First-principles data

| Compound | Symmetry | Case | Theory | Remark | Result | measured |
|---|---|---|---|---|---|---|
| tetragonal Bi2O2Se | I4/mmm, No. 139 | - | HLE17 | - | calculated band gap 0.9 eV | - |
| rhombohedral IrLa6O12 | R-3, No. 148 | +3% biaxial strain parallel to (0001) | revPBE0 | - | calculated band gap 3.0 eV | - |
| tetragonal Fr2H4Ni | I4/mmm, No. 139 | - | GGA-PBEsol | - | formation energy -0.2 eV/atom | - |
| orthorhombic Cu2Mg3Zn | Cmmm, No. 65 | - | DFT-LDA | doubtful: it includes the strain energy of another functional's geometry | formation energy -0.1 eV/atom | - |
| orthorhombic Au4BiIn2Sb | Cccm, No. 66 | - | PET-MAD-S 1.6 (machine-learned potential) | - | volume 24 Å³/atom | - |
| tetragonal Ni3P | I-4, No. 82 | under uniaxial strain of +2.4% in the [001] direction | MACE-MPA-0 (machine-learned potential) | - | volume 11 Å³/atom | unstrained Ni3P (I-4): volume 10.98 Å³/atom (diffraction) |
| tetragonal Al2Co3 | P4/mmm, No. 123 | +1% biaxial strain parallel to (001) | DFT-LDA | - | density of states within about 0.2 eV of the Fermi level 0.742 states/eV per atom; spin polarisation near the Fermi level -39.74 %; largest spin moment on one atom 1.738 μB | - |
| cubic CoGaNb6 | Pm-3, No. 200 | - | PBEsol+SOC | - | density of states within about 0.2 eV of the Fermi level 1.212 states/eV per atom; largest spin moment on one atom 0.467 μB; largest orbital moment on one atom, in size 0.033 μB | - |
| cubic MnOSr3 | Pm-3m, No. 221 | - | vdW-DF2 | - | volume 29 Å³/atom | - |
| trigonal CsF6KSe | P312, No. 149 | - | HSE | - | volume 23 Å³/atom | - |
| Ir4Sb4TeS3 | R3 | - | MACE-MPA-0+D3(BJ) (machine-learned potential) | - | elastic constant C44 90.07 GPa; Poisson's ratio (Hill average) 0.284; longitudinal speed of sound in a polycrystal 5.039 km/s; transverse speed of sound in a polycrystal 2.766 km/s; elastic Debye temperature 341.9 K | - |
| orthorhombic C2H6Br5SeTa | Cmc2_1, No. 36 | -0.8% biaxial strain parallel to (100) | mBEEF | doubtful | mean electron effective mass 4.11 m_e | - |
| monoclinic Al2As2In3Sb3 | Cm, No. 8 | +2% equibiaxial strain in (001), other strain components zero | GGA-PBEsol | - | energy relative to the unstrained cell 8.361 meV/atom; mean in-plane stress, positive in tension 2.183 GPa | - |
| tetragonal Al4As3GaN2 | I-4m2, No. 119 | - | HSE | - | volume 17 Å³/atom | - |
| triclinic AlC4HfTa2 | P1, No. 1 | - | r²SCAN | - | calculated band gap 0.0 eV | - |
| monoclinic Ba3Ga4Sn2 | C2/m, No. 12 | - | SevenNet-l3i5 (machine-learned potential) | - | shear modulus (Hill average) 14.43 GPa; Young's modulus (Hill average) 38.01 GPa; Poisson's ratio (Hill average) 0.317; longitudinal speed of sound in a polycrystal 3.154 km/s; transverse speed of sound in a polycrystal 1.632 km/s; elastic Debye temperature 172.0 K | - |
| monoclinic Au4Ba3Ca3Cd | Cm, No. 8 | - | DFT-LDA | - | formation energy -0.6 eV/atom | - |
| Nb2MoAl12 | Cm | -0.5% uniaxial strain along [010] | r²SCAN | - | volume 16 Å³/atom | - |
| PdGe | P63/mmc | - | r²SCAN | - | formation energy -0.3 eV/atom | - |
| monoclinic Ge2Hg2SeTe | P2_1/m, No. 11 | - | HSE | - | calculated band gap 0.0 eV | - |
| hexagonal BaP | P-6m2, No. 187 | - | r²SCAN | - | formation energy -1.2 eV/atom | - |
| tetragonal O3RuSr | I4/mcm, No. 140 | at p = 1.5 GPa | DFT-LDA | - | net magnetic moment 0.3 μB/atom | O3RuSr (Pnma): net moment 0.324 μB/atom (roughly, extrapolated to 0 K, by SQUID magnetometry, on a single crystal) |
| monoclinic Se3Sn2 | C2/c, No. 15 | - | optB88-vdW | doubtful: it includes the strain energy of another functional's geometry | formation energy -0.3 eV/atom | - |
| tetragonal Cd5S4Se | I4/m, No. 87 | under uniaxial strain of +1% in the [001] direction | HSE03 | - | calculated band gap 0.8 eV | - |